{"compound": "ordered Si0.5Ge0.125Sn0.375", "space_group": "#25", "system": "external pressure of 1 GPa", "method": "HSE06", "frequency of the lowest Γ-point optical mode (negative values denote imaginary frequencies) [1/cm]": 68.66}
{"compound": "MgCd2Zn2S5 (magnesium cadmium zinc sulfide)", "space_group": "#44", "system": "-1% equibiaxial strain in (001)", "method": "HSEsol", "mean atomic volume [A^3/atom]": 21.8}
{"compound": "BaSrAg2P2 (barium strontium silver phosphide)", "space_group": "#164", "system": "-1.2% equibiaxial strain in (0001)", "method": "PBEsol+SOC", "remark": "without LO-TO splitting", "maximum zone-center phonon frequency (no LO-TO splitting) [1/cm]": 257}
{"compound": "iron tetranitride", "space_group": "#2", "system": "-1% equibiaxial strain in (001)", "method": "PET-OMat-S (machine-learned potential)", "strain energy [meV atom⁻¹]": 2.976, "average in-plane stress (tensile positive) [GPa]": -6.579}
{"compound": "ordered PbS0.5Se0.5", "space_group": "#141", "method": "AM05", "mean atomic volume [A^3/atom]": 27.2}
{"compound": "intermetallic MoHfFeAl", "space_group": "#99", "method": "MS2", "near-Fermi-level density of states (DOS, window half-width ≈ 0.2 eV) [states/eV per atom]": 0.810, "average band velocity magnitude at E_F [10⁵ m/s]": 2.738, "spin polarization near the Fermi level [%]": 18.00, "largest atomic spin magnetic moment [μ_B]": 1.471}
{"compound": "ordered ReS1.5Te0.5", "space_group": "#6", "method": "HSE06+D3(BJ)", "Hill shear modulus [GPa]": 39.84, "isotropic Young's modulus in the Voigt–Reuss–Hill (VRH) scheme [GPa]": 100.0, "Poisson's ratio (Hill)": 0.255}
{"compound": "Pb4S2SeTe", "space_group": "#8", "method": "PBEsol", "computed energy gap [eV]": 0.34}
{"compound": "NbFe2In", "space_group": "Fm-3m", "system": "+1% biaxial strain in the (110) plane", "method": "MACE-MPA-0 (machine-learned potential)", "remark": "without LO-TO splitting", "maximum zone-center phonon frequency (no LO-TO splitting) [1/cm]": 202}
{"compound": "NaGeAs", "space_group": "#156", "method": "PBEsol", "bulk modulus K [GPa]": 37}
{"compound": "cobalt monoboride", "space_group": "#62", "system": "-1.5% equibiaxial strain in (010)", "method": "r²SCAN", "remark": "without LO-TO splitting", "maximum zone-center phonon frequency (no LO-TO splitting) [1/cm]": 709}
{"compound": "Ta2NbV3Mn6", "space_group": "Cmmm", "method": "AM05", "remark": "doubtful: it includes the strain energy of another functional's geometry", "E_f [eV/atom]": -0.23}
{"compound": "aluminum antimonide", "space_group": "#136", "measured": "AlSb (zincblende, F-43m): band gap 1.62 eV", "method": "PBEsol", "computed energy gap [eV]": 0.73}
{"compound": "LaEuPo2", "space_group": "#123", "method": "PBEsol", "E_f [eV/atom]": -1.33}
{"compound": "Hf3ZrBi2P2", "space_group": "P3m1", "method": "PET-OMAD-S (machine-learned potential)", "C44 [GPa]": 104.9, "Poisson's ratio (Hill)": 0.280, "polycrystalline longitudinal sound velocity [km s⁻¹]": 4.217, "polycrystalline transverse sound velocity [km s⁻¹]": 2.330, "θ_D^el [K]": 280.8}
{"compound": "gamma′-gallium(II) selenide", "space_group": "#166", "system": "external pressure of 3 GPa", "measured": "GaSe (P63/mmc) at ambient pressure: volume 24.24 Å³/atom (diffraction)", "method": "PET-OMAD-S+D3(BJ) (machine-learned potential)", "mean atomic volume [A^3/atom]": 21.6}
{"compound": "Ga4C3 (gallium carbide)", "space_group": "#166", "system": "-0.8% equibiaxial strain in (0001)", "method": "PBEsol", "strain energy [meV atom⁻¹]": 2.049, "average in-plane stress (tensile positive) [GPa]": -3.401}
{"compound": "LaZrTaO6 (lanthanum zirconium tantalum oxide)", "space_group": "#163", "method": "MACE-MPA-0 (machine-learned potential)", "E_f [eV/atom]": -3.43}
{"compound": "CdAlInO4 (cadmium aluminum indium oxide)", "space_group": "#74", "method": "r²SCAN", "crystal density [g/cc]": 6.247, "⟨d_NN⟩ [Å]": 2.003, "length of lattice vector a [Å]": 6.002, "b-axis length [Å]": 6.358, "c-axis lattice parameter [Å]": 8.866, "average distance from Al to its 6 nearest neighbors [Å]": 1.958}
{"compound": "intermetallic AgLa2Zn3Al4", "space_group": "#115", "method": "PET-MAD-S 1.6 (machine-learned potential)", "frequency of the lowest Γ-point optical mode (negative values denote imaginary frequencies) [1/cm]": 69.13}
{"compound": "intermetallic ZrScRh10", "space_group": "#12", "system": "ε_[100] = -1.5%, uniaxial", "method": "r²SCAN", "near-Fermi-level density of states (DOS, window half-width ≈ 0.4 eV) [states/eV per atom]": 1.070, "strain energy [meV atom⁻¹]": 2.196, "applied uniaxial stress (σ > 0 for tension) [GPa]": -3.302}
{"compound": "TaSi4C5", "space_group": "#156", "method": "GFN1-xTB (tight binding)", "remark": "without LO-TO splitting", "maximum zone-center phonon frequency (no LO-TO splitting) [1/cm]": 810}
{"compound": "MgSc2SiO6", "space_group": "#148", "method": "MACE-MPA-0 (machine-learned potential)", "Hill shear modulus [GPa]": 91.43, "isotropic Young's modulus in the Voigt–Reuss–Hill (VRH) scheme [GPa]": 225.8, "C11 [GPa]": 320.2, "C12 [GPa]": 117.1, "C13 [GPa]": 41.32, "C33 [GPa]": 260.6}
{"compound": "intermetallic Co2RuAl2", "space_group": "#12", "method": "PBEsol", "net spin moment [μ_B/atom]": 0.51}
{"compound": "LaPtAs (lanthanum platinum arsenide)", "space_group": "#194", "method": "r²SCAN", "length of lattice vector a [Å]": 4.368, "c-axis lattice parameter [Å]": 8.198, "crystal density [g/cc]": 10.03, "⟨d_NN⟩ [Å]": 2.764}
{"compound": "Ruddlesden–Popper Sr3Ti2O7", "space_group": "I4/mmm", "system": "+1.6% biaxial strain in the (001) plane, other dimensions held", "method": "r²SCAN+D3(BJ)-ATM", "strain energy [meV atom⁻¹]": 7.420, "average in-plane stress (tensile positive) [GPa]": 5.548}
{"compound": "zinc metagermanate", "space_group": "#38", "method": "PBEsol", "frequency of the lowest Γ-point optical mode (negative values denote imaginary frequencies) [1/cm]": 39.43}
{"compound": "LaIrP (lanthanum iridium phosphide)", "space_group": "#109", "measured": "band gap 0 eV (a metal, no gap)", "method": "HSE12s", "computed energy gap [eV]": 0.00}
{"compound": "Lu3Ni2Au", "space_group": "P4/mmm", "method": "PBEsol", "crystal density [g/cc]": 12.57, "⟨d_NN⟩ [Å]": 2.860, "length of lattice vector a [Å]": 3.315, "c-axis lattice parameter [Å]": 10.09, "average distance from the Lu site to its 14 nearest neighbors [Å]": 3.077}
{"compound": "CsMgAgTe2 (cesium magnesium silver telluride)", "space_group": "#119", "method": "PET-OMat-S (machine-learned potential)", "remark": "without LO-TO splitting", "maximum zone-center phonon frequency (no LO-TO splitting) [1/cm]": 240}
{"compound": "Hg4Br3Cl3I2", "space_group": "#42", "method": "HSE06+D3(BJ)", "electron effective mass [mₑ]": 0.26}
{"compound": "iron thiogallate", "space_group": "#164", "method": "MN12-SX", "computed energy gap [eV]": 2.68}